Computed values

With DFT-PBEsol, we obtain for SbGaO2Se [P4mm] (+1.5% biaxial strain in the (001) plane) a calculated band gap of 0.29 eV.

With HLE17, we obtain for Cd5HgS3Te3 [Cm] (-0.8% biaxial strain in the (001) plane) a calculated band gap of 0.98 eV.

With DFT-PBEsol, we obtain for orthorhombic Sr2Au3Ag4 [#69] (+1.5% uniaxial strain along [001], other dimensions held) a calculated band gap of 0.00 eV.

Calculations on rhombohedral Pb2MgSnTe4 [#160] with AM05 yield a calculated band gap of 0.30 eV.

With DFT-PBEsol, we obtain for W2Mo2Ni [P1] (-0.75% biaxial strain in the (001) plane) (remark: doubtful: it relaxed to a cell whose proportions differ from the given one's by over 8%) a calculated band gap of 0.00 eV.

With DFT-r2SCAN, we obtain for tetragonal CaCuBi [#129] a calculated band gap of 0.00 eV.

Calculations on tetragonal Cs3NbO8 [#121] with evGW@r2SCAN yield a calculated band gap of 6.76 eV.

With evGW@r2SCAN, we obtain for trigonal W2CrSe4Te2 [#156] (+1.5% biaxial strain in the (0001) plane) a calculated band gap of 0.54 eV.

With DFT-HSE06, we obtain for monoclinic CdSnZn2O4 [#10] (on the lattice of MgSnZn2O4) a calculated band gap of 0.92 eV.

Calculations on Sr4MgZn3 [P4/mmm] with r2SCAN-L yield a calculated band gap of 0.00 eV.

Calculations on PbTi3O7 [P21/m] (-1.5% uniaxial strain along [010]) with DFT-HSE06 yield a calculated band gap of 3.24 eV.

With DFT-HSE06, we obtain for monoclinic YSc2Ga3N6 [#8] a calculated band gap of 2.14 eV.

Calculations on orthorhombic Al2TiO5 [#58] (at 20 GPa) with DFT-r2SCAN yield a calculated band gap of 4.36 eV.

With DFT-r2SCAN, we obtain for tetragonal Al7PSb6 [#119] a calculated band gap of 1.18 eV.

With PBEsol+SOC, we obtain for URh2Si2 [Fmmm] a calculated band gap of 0.00 eV.

Calculations on monoclinic Zn3Cd2S2Te3 [#8] with MGGAC yield a calculated band gap of 1.73 eV.

With B1WC, we obtain for cubic Cs2HfF6 [#225] a calculated band gap of 9.29 eV.

Calculations on LaMn2SiN [Cmcm] with DFT-HSE06 (remark: doubtful: the k-points may have missed a band edge, or a crossing of bands) yield a calculated band gap of 0.17 eV.

With HSEsol, we obtain for a two-dimensional (2D) nanosheet of Sn2HfS6 a calculated band gap of 1.82 eV.

With DFT-HSE06, we obtain for CaLiBi [P4/nmm] a calculated band gap of 1.35 eV.

Experiment gives Ba2LaBiO6 (C2/m) a band gap of 1.6 eV (optical absorption). With WC, we obtain for monoclinic Ba2LaBiO6 [#12] a calculated band gap of 2.20 eV.

With PBEsol+DMFT, we obtain for orthorhombic VW [#65] a calculated band gap of 0.00 eV.

With GW (G0W0 from r2SCAN), we obtain for monoclinic C2H4N2S2 [#14] (at 4 GPa) a calculated band gap of 3.77 eV.

Calculations on monoclinic SnGeSe2 [#6] with r2SCAN+rVV10 yield a calculated band gap of 0.88 eV.

Calculations on trigonal HfSn2SSe5 [#156] with DFT-HSE06 yield a calculated band gap of 1.29 eV.

With r2SCAN+rVV10, we obtain for monoclinic C2H10BN [#14] a calculated band gap of 6.76 eV.

Calculations on tetragonal Ni4Pt4Cu [#139] (+3% biaxial strain in the (110) plane) with PBEsol+DMFT yield a calculated band gap of 0.00 eV.

With WC, we obtain for orthorhombic PbSnSeTe [#25] (+1.2% biaxial strain in the (001) plane) a calculated band gap of 0.00 eV.

With LDA (VWN), we obtain for cubic NiSe2 [#205] a calculated band gap of 0.00 eV.

Calculations on monoclinic Zr3PtS2Se6 [#10] with r2SCAN+D3(BJ) yield a calculated band gap of 0.44 eV.

With AM05, we obtain for alpha-YSF [P4/nmm] a calculated band gap of 1.20 eV.

Calculations on K2TiN2 [P-3m1] with GAM yield a calculated band gap of 0.00 eV.